[MS2] Cs2SO4 [Pnma]: atomic volume = 20.4 Å3/atom [experiment: volume = 20.13 Å³/atom (diffraction)]
[r2SCAN0] TlAsS2 [P21/c], on the r2SCAN+rVV10 structure: calculated smallest direct gap = 3.21 eV [experiment: band gap = 2.25 eV (lorandite, single crystal, polarized optical spectroscopy)]
[r2SCANh] B33 ZrNi [Cmcm]: heat of formation = -0.46 eV per atom [experiment: formation enthalpy = -97.1 kJ/mol, or -0.503 eV/atom (powder, calorimetry)]
[MS2] CePt2 [Fd-3m]: local spin moment on Ce = 0.97 μB
[vdW-DF3-opt2] CsOs2O6 [Fd-3m]: magnetic moment per atom = 0.00 μ_B/atom
[HSE06] Ga4SnSe7 [Pc], cell and ions relaxed in r2SCAN+rVV10: calculated bandgap = 2.58 eV [experiment: band gap = 2.55 eV (monoclinic, single crystal)]
[B3LYP] rock-salt cerium nitride: unit cell dimension a = 5.247 Å [experiment: a = 5.023 Å (NaCl type)]
[revTPSS] UB4 (uranium tetraboride) [P4/mbm]: atomic volume = 9.5 Å3/atom [experiment: volume = 9.96 Å³/atom (diffraction)]
[rev-vdW-DF2] c-zirconia: zone-center transverse-optic mode frequency ωTO = 243 cm^-1 [experiment: zone-centre TO phonon = 354 cm⁻¹ (fluorite)]
[rVV10] Mg10Si3O14(OH)4 [Pnn2]: stiffness matrix element C33 = 264 GPa, stiffness matrix element C44 = 82.5 GPa, stiffness matrix element C66 = 81.4 GPa
[revPBE+D3] perovskite KMgF3 [Pm-3m]: atomic volume = 13.3 Å3/atom [experiment: volume = 12.70 Å³/atom (diffraction)]
[HSEsol] sinoite (disilicon dinitride oxide): heat of formation = -1.84 eV per atom [experiment: formation enthalpy = -887.5 kJ/mol (sinoite, 298.15 K)]
[PBE] chalcostibite copper antimony disulfide: atomic volume = 21.4 Å3/atom [experiment: volume = 20.70 Å³/atom (diffraction)]
[revPBE] Heusler Ni2MnSn [Fm-3m]: local spin moment on Ni = 0.25 μB, local spin moment on Mn = 3.63 μB
[LAK] orthorhombic samarium chromite (remark: 4f moments left out): local spin moment on Cr = 2.40 μB
[SCAN] HgCdSBr [Cmmm]: unit cell dimension a = 9.496 Å, cell parameter along the b axis = 16.767 Å, cell parameter along the c axis = 5.497 Å
[LDA] KAg2PS4 [I-42m]: atomic volume = 20.9 Å3/atom [experiment: volume = 22.56 Å³/atom (diffraction)]
[LAK] cubic BaZrO3 [Pm-3m]: atomic volume = 15.2 Å3/atom [experiment: volume = 14.73 Å³/atom (diffraction)]
[revTPSS] D024 TiPd3: heat of formation = -0.68 eV per atom [experiment: formation enthalpy = -260 kJ/mol (powder, direct synthesis calorimetry)]
[r2SCAN+rVV10] LaVI5O16 [P21/c]: heat of formation = -1.09 eV per atom
[HSE06+D3] hexagonal chromium monohydride [P63/mmc]: heat of formation = -0.02 eV per atom [experiment: formation enthalpy = -6 kJ/mol (298 to 423 K)]
[LDA] titanite-type CaSi2O5: aggregate shear modulus = 63.6 GPa, Young's modulus (isotropic average) = 171 GPa, effective isotropic Poisson ratio = 0.343, stiffness matrix element C11 = 278 GPa, stiffness matrix element C12 = 94.8 GPa, stiffness matrix element C13 = 98.3 GPa
[r2SCAN+D3] Sm-211 (BaSm2CuO5) (remark: 4f moments left out): local spin moment on Cu = 0.63 μB
[G0W0@r2SCAN+U] Mn2ZnAs2 [P-3m1], single point on the r2SCAN geometry: calculated smallest direct gap = 1.28 eV